First-principles data

Task: estimate the PBEsol+DMFT result for tetragonal Nb₄O₅ (P4₂/nmc) (-0.8% (110) biaxial strain).
Answer: calculated band gap 0.00 eV

Q: What does HISS give for triclinic C₁₂H₂₄N₂S₂ (P-1)?
A: The electron band mass is 2.96 m_0.

Task: estimate the r²SCAN result for rhombohedral Sr₂BiI (R-3m).
Answer: average volume per atom 41.3 Å³/atom

Task: estimate the r²SCAN result for Pb3Te2Br2 (C2/m) (+0.75% biaxial strain in the (001) plane).
Answer: calculated lowest direct bandgap 1.426 eV

Q: What does rev-vdW-DF2 give for rock-salt HgO (Fm-3m) (remark: doubtful)?
A: The total energy with respect to the Pnma structure is 109.1 meV per atom.

Task: estimate the r²SCAN result for monoclinic Fe₂P₂O₇ (P2₁/c) (remark: doubtful).
Answer: electron band mass 7.49 m_0

Task: estimate the LDA result for CrRh2Se4 (C2/m) (spins 120° spiral).
Answer: maximum spin magnetic moment on a single atom 2.333 μ_B

Task: estimate the GGA-PBEsol result for V3Al (P63/mmc).
Answer: density of states within about 0.2 eV of the Fermi energy 1.545 states/eV per atom

Q: What does HISS give for triclinic C₂₀H₁₂N₄NiS₈ (P-1) (at a pressure of 2 GPa)?
A: The maximum spin magnetic moment on a single atom is 0.186 μ_B.

Q: What does r²SCAN give for orthorhombic ordered KTa₀.₅Nb₀.₅O₃ (Imm2)?
A: The average volume per atom is 12.9 Å³/atom.

Task: estimate the r²SCAN result for orthorhombic LaPd (Cmcm).
Answer: lattice constant a 3.975 angstrom, lattice parameter b 11.14 angstrom, length of lattice vector c 4.628 angstrom, calculated density 7.948 g/cc and avg. NN distance rNN 3.064 angstrom
As measured, LaPd (Cmcm) has a = 3.947, b = 11.036, c = 4.663 Å (Guinier powder diffraction, on the paper's own axes).

Task: estimate the GGA-PBEsol result for tetragonal CrO (P4₂/mmc) (-2.4% biaxial (001) strain at constant perpendicular cell length) (remark: doubtful: the gap is so narrow that the bands may be inverted).
Answer: electron band mass 0.48 m_0

Task: estimate the OFR2 result for rhombohedral VPd₂Au (R-3m).
Answer: average volume per atom 14.9 Å³/atom

Q: What does SCAN give for GaAlBAs3 (Cm) (remark: doubtful)?
A: The electron band mass is 0.28 m_0.

Q: What does HSE06 give for SrCaOsH6 (F-43m)?
A: The electron band mass is 0.73 m_0.

Task: estimate the LDA result for trigonal SiSb₄Te₇ (P-3m1) (remark: doubtful: it includes the strain energy of another functional's geometry).
Answer: E_form -0.05 eV atom⁻¹

Q: What does HSE06 give for trigonal ordered Ga₀.₅Al₀.₅P₀.₂₅As₀.₇₅ (P3m1)?
A: The calculated band gap is 1.85 eV.

Task: estimate the r²SCAN result for cubic Cs₂LiRuC₆N₆ (Fm-3m).
Answer: density of states within about 0.4 eV of the Fermi energy 0.262 states/eV per atom, spin polarization P close to the Fermi level -86.16 % and maximum spin magnetic moment on a single atom 0.709 μ_B

Q: What does r²SCAN give for orthorhombic MnCoNi₁₄ (Amm2)?
A: The E_form is -0.02 eV atom⁻¹.

Task: estimate the TASK result for hexagonal GaBN₂ (P-6m2) (remark: doubtful).
Answer: mh* (harmonic average over directions) 0.502 m_0

Task: estimate the GGA-PBEsol result for matlockite-type BaFI (P4/nmm).
Answer: lowest ω_opt(Γ) (< 0 if imaginary) 65.50 1/cm, mean high-frequency relative permittivity 3.885, polarization-averaged long-wavelength refractive index 1.971 and birefringence Δn (ne − no) -0.049

Q: What does GGA-PBEsol give for cubic Cr₆IrRh (Pm-3) (+2% (001) biaxial strain)?
A: The average volume per atom is 12.3 Å³/atom.

Task: estimate the mBEEF result for Ba3RhC3N3 (P63/m) (+1.6% uniaxial strain along [11-20]).
Answer: electron band mass 0.74 m_0

Task: estimate the r²SCAN result for tetragonal ZrPtGe₂ (P4/nmm) (at a pressure of 4 GPa).
Answer: lattice constant a 3.852 angstrom, length of lattice vector c 9.116 angstrom, calculated density 10.60 g/cc, avg. NN distance rNN 2.682 angstrom, minimum distance from Zr to its nearest neighbors 2.804 angstrom and longest center-to-vertex distance in the Zr coordination polyhedron 3.087 angstrom

Task: estimate the GGA-PBEsol result for orthorhombic Hf₂Fe₂Zn (Immm).
Answer: density of states within about 0.2 eV of the Fermi energy 0.776 states/eV per atom

Q: What does r²SCAN give for orthorhombic Co₇AgCuSn₃ (Imm2)?
A: The calculated density is 9.405 g/cc, the avg. NN distance rNN is 2.564 angstrom, the lattice constant a is 4.238 angstrom, the lattice parameter b is 4.272 angstrom, the length of lattice vector c is 18.33 angstrom and the mean distance between the Co site and its first-shell neighbors is 2.761 angstrom.

Q: What does HSE06 give for rhombohedral ordered MgS₀.₂₅Te₀.₇₅ (R3m)?
A: The electron band mass is 0.24 m_0.

Q: What does PET-OMAD-S (machine-learned potential) give for Sb9Se4S2 (P-1)?
A: The bulk elastic modulus is 49 GPa.

Q: What does SevenNet-l3i5 (machine-learned potential) give for tetragonal Sr₅Pt₂Sn (I4/mcm)?
A: The average volume per atom is 33.3 Å³/atom.

Task: estimate the PBEsol+SOC result for MnPd2PtNi4 (P4/mmm).
Answer: calculated band gap 0.00 eV

Q: What does r²SCAN give for tetragonal Hf₂ZrSnO₈ (I-42m)?
A: The E_form is -3.34 eV atom⁻¹.

Q: What does r²SCAN give for cubic TiCuNiGa (F-43m)?
A: The second-order elastic constant C44 is 105.3 GPa and the ν_VRH is 0.347.